Simulation summary

formula; symmetry; case; experiment; functional; result
Al1 As2 B2 P1; P3m1, trigonal; -; -; PBEsol; "cell parameter a 3.467 Å; unit-cell parameter c 17.93 Å"
Mo1 Te4 W1; P-3m1, trigonal; Nb_{W} center, 1 in 6; -; rev-vdW-DF2; "cell parameter a 3.549 Å; unit-cell parameter c 28.05 Å; average bond length at the dopant site (6 nearest neighbors) 2.775 Å; atomic volume change ΔΩ/Ω_0 0.307 %"
As1 In1 Ni6; P4/mmm, tetragonal; -; -; PBE; "cell parameter a 3.671 Å; unit-cell parameter c 7.306 Å"
W; Im-3m, cubic; -; a = 3.165 Å (powder, X-ray diffraction standard value); PBEsol; cell parameter a 3.155 Å